First-principles data

When Nb (Fm-3m) is calculated with PBEsol, the density ρ is 8.521 g/cm3, the mean NN distance is 2.947 Å, the lattice parameter a is 4.168 Å and the ⟨dNN⟩ (Nb site, 12-fold coordination) is 2.947 Å. When Nb (bc cubic, Im-3m) is measured, the density is 8.57 g/cm³ (293 K). We ran PBE on KTlSnF6 (P3m1) and found that its density ρ is 4.986 g/cm3, its mean NN distance is 2.211 Å, its lattice parameter a is 6.108 Å, its unit cell dimension c is 4.908 Å and its ⟨dNN⟩ (K site, 9-fold coordination) is 3.025 Å. We ran r2SCAN on Hf2ZrNbN4 (hafnium zirconium niobium nitride) (P-6m2) and found that its density ρ is 10.86 g/cm3, its mean NN distance is 2.235 Å, its lattice parameter a is 3.099 Å, its unit cell dimension c is 10.98 Å and its ⟨dNN⟩ (Zr site, 6-fold coordination) is 2.278 Å. We ran PBE on Cd3Hg2S4Se (R3m) and found that its density ρ is 5.776 g/cm3, its mean NN distance is 2.587 Å, its lattice parameter a is 4.253 Å, its unit cell dimension c is 52.05 Å and its ⟨dNN⟩ (Hg site, 4-fold coordination) is 2.613 Å. We ran PBEsol on MoIr (P-3m1) and found that its density ρ is 16.21 g/cm3, its mean NN distance is 2.666 Å, its lattice parameter a is 2.743 Å, its unit cell dimension c is 9.058 Å and its ⟨dNN⟩ (Mo site, 12-fold coordination) is 2.770 Å. When CaSrSn2O6 (calcium strontium tin oxide) (P4/mmm) is calculated with r2SCAN, the density ρ is 5.784 g/cm3, the mean NN distance is 2.185 Å, the lattice parameter a is 4.045 Å, the unit cell dimension c is 8.089 Å and the ⟨dNN⟩ (Sr site, 12-fold coordination) is 2.876 Å. We ran PBE on Ru2Ge3 (ruthenium germanide) (I4/mmm) and found that its density ρ is 9.359 g/cm3, its mean NN distance is 2.619 Å, its lattice parameter a is 3.228 Å, its unit cell dimension c is 14.31 Å and its ⟨dNN⟩ (Ge site, 14-fold coordination) is 2.870 Å. Experiment gives Ru2Ge3 (orthorhombic, Pbcn) a density of 9.23 g/cm³. When GaB5N5P (P3m1) is calculated with r2SCAN+D3(BJ), the density ρ is 3.358 g/cm3, the mean NN distance is 1.623 Å, the lattice parameter a is 2.602 Å, the unit cell dimension c is 18.95 Å and the ⟨dNN⟩ (Ga site, 3-fold coordination) is 1.890 Å. We ran PBE on GaAgB4C4 (P2/m) and found that its density ρ is 4.213 g/cm3, its mean NN distance is 1.688 Å, its lattice parameter a is 4.729 Å, its length of lattice vector b is 2.778 Å, its unit cell dimension c is 8.215 Å and its conventional unit cell angle β is 100.8 degrees. We ran r2SCAN on ZrTaB2 (zirconium tantalum boride) (P4/mmm) and found that its density ρ is 9.223 g/cm3, its mean NN distance is 2.364 Å, its lattice parameter a is 3.345 Å, its unit cell dimension c is 4.728 Å and its ⟨dNN⟩ (B site, 6-fold coordination) is 2.365 Å. When MgLi2 (Fd-3m) (+2% biaxial strain in the (001) plane) is calculated with PBEsol, the density ρ is 1.046 g/cm3, the mean NN distance is 2.908 Å, the d_min(Mg–first shell) is 3.201 Å, the longest Mg–neighbour distance in the first coordination sphere is 3.404 Å and the lattice strain Δd/d0 of the (001) planes is -1.671 %. We ran PBE on α-Ga2O3 (R-3c) and found that its density ρ is 6.160 g/cm3, its mean NN distance is 1.955 Å, its lattice parameter a is 5.066 Å, its unit cell dimension c is 13.64 Å and its ⟨dNN⟩ (Ga site, 6-fold coordination) is 2.032 Å. Experimentally, Ga2O3 (R-3c) has a density of 6.4762 g/cm³ (α (corundum), 297 K, X-ray density) and a = 4.979, c = 13.429 Å (α (corundum type), 297 K, X-ray diffraction). When ordered Hf0.25Ti0.75O2 (I-42m) is calculated with PBEsol, the density ρ is 6.216 g/cm3, the mean NN distance is 1.897 Å, the lattice parameter a is 4.834 Å, the unit cell dimension c is 10.29 Å and the ⟨dNN⟩ (Ti site, 4-fold coordination) is 1.893 Å. We ran PBE+D3(BJ) on β-InSe and found that its density ρ is 5.453 g/cm3, its mean NN distance is 2.660 Å, its lattice parameter a is 4.032 Å, its unit cell dimension c is 16.77 Å and its min. NN distance for In is 2.660 Å. Measurements on InSe (P63/mmc) find a density of 5.55 g/cm³ (hexagonal) and a = 4, c = 16.62 Å (powder, X-ray diffraction). We ran PBE on AgScF4 (R-3m) and found that its density ρ is 4.625 g/cm3, its mean NN distance is 2.177 Å, its lattice parameter a is 3.791 Å, its unit cell dimension c is 19.80 Å and its ⟨dNN⟩ (Ag site, 8-fold coordination) is 2.616 Å. We ran PBEsol on the Ti-Co compound TiCo (Pm-3m) (+1.5% (001) biaxial strain) and found that its density ρ is 6.927 g/cm3, its mean NN distance is 2.553 Å, its d_min(Co–first shell) is 2.553 Å, its longest Co–neighbour distance in the first coordination sphere is 2.553 Å and its lattice strain Δd/d0 of the (001) planes is -1.894 %.